Simulation summary

| Crystal | Symmetry | System | Method | Remark | Result | measured |
|---|---|---|---|---|---|---|
| AgSb2F12 | P-1 | -1.6% biaxial strain in the (001) plane | r2SCAN+D3(BJ) | - | lattice parameter along the a axis 4.995 Å; lattice parameter b 5.337 Å; unit-cell parameter c 8.693 Å; mass density 4.651 g/cc; average nearest-neighbor distance ⟨dNN⟩ 1.912 Å; shortest Ag–neighbor distance in the first coordination shell 2.116 Å | AgSb2F12 (P-1): a = 5.224, b = 5.467, c = 8.779 Å (single crystal, single-crystal X-ray diffraction, on the paper's own axes) |
| Si | P43212 | - | HSE06+BSE | - | optical transition energy (median) 3.325 eV | - |
| Yb2O2S | P-3m1 | - | SG4 | - | cell volume per atom 15.0 Å^3/atom | - |
| ordered PtSe0.5S0.5 | P4/mmm | - | DFT-PBEsol | - | N(E) within ~0.2 eV of EF 0.492 states/eV per atom; average vF 10.74 10⁵ m/s | - |
| Nb2Ru3Sn2 | R3m | - | PET-OMAD-S (machine-learned potential) | without LO-TO splitting | highest phonon wavenumber at q = 0 (without LO–TO splitting) 237 cm⁻¹ | - |
| Nb3VAu2 | P-1 | - | DFT-r2SCAN | - | E_f -0.11 eV per atom | - |
| KNa2VSe4 | I-42m | - | PET-OMat-S+D3(BJ) (machine-learned potential) | - | frequency of the lowest Γ-point optical mode (negative values denote imaginary frequencies) 36.98 cm⁻¹ | - |
| HgPb3S3Se | Pmmm | - | DFT-r2SCAN | - | mass density 7.952 g/cc; average nearest-neighbor distance ⟨dNN⟩ 2.889 Å; lattice parameter along the a axis 4.163 Å; lattice parameter b 5.984 Å; unit-cell parameter c 8.361 Å; ⟨d⟩ from the Hg site to its 6 NNs 2.890 Å | - |
| GaAl4P4As | I-4 | - | MACE-MPA-0 (machine-learned potential) | - | incompressibility 92 GPa | - |
| TiMn2Fe5 | I4/mmm | - | DFT (LDA) | - | N(E) within ~0.2 eV of EF 1.230 states/eV per atom; degree of spin polarisation around EF -22.33 %; highest spin moment of any atom 0.830 μ_B | - |
| La4AlSbSe2 | P2/m | - | DFT-PBEsol | - | E_f -1.31 eV per atom | - |
| RuCo3Al4 | P4/mmm | - | WC | doubtful: it includes the strain energy of another functional's geometry | E_f -0.61 eV per atom | - |
| Rb2MgIBr3 | Immm | at 1.5 GPa | SCAN0 | - | theoretical min. direct gap 6.045 eV; optical transition energy (median) 10.39 eV | - |
| Pb6SiO8 | F-43m | - | DFT-PBEsol | - | E_f -1.50 eV per atom | - |
| Sc4IrNi2Zn | R-3m | under uniaxial strain of -1.5% in the [1-100] direction | PBEsol+DMFT | - | largest local d moment surviving at long times in the paramagnet 0.092 μ_B; max. instantaneous d moment 1.015 μ_B; quasiparticle mass enhancement 1/Z 1.140 | - |
| NiAs-type IrSn | P63/mmc | -1.5% biaxial strain in the (11-20) plane | DFT-HSE06 | - | cell volume per atom 19.1 Å^3/atom | unstrained IrSn (P63/mmc): volume = 19.05 Å³/atom (diffraction) |